DFT results

crystal	symmetry	theory	mean atomic volume [Å^3/atom]	experimental value
ErAl₃C₃ (erbium aluminum carbide)	P6₃/mmc	r2SCAN meta-GGA	12	-
Sr₄Co₄O₁₁ (strontium cobalt oxide)	R3̄m	r2SCAN+U	13	-
BeO₃Si	Cmce	r2SCAN meta-GGA	10	-
Sr-Ca-Pb compound SrCaPb	Pnma	r2SCAN meta-GGA	36	volume 35.84 Å³/atom (diffraction)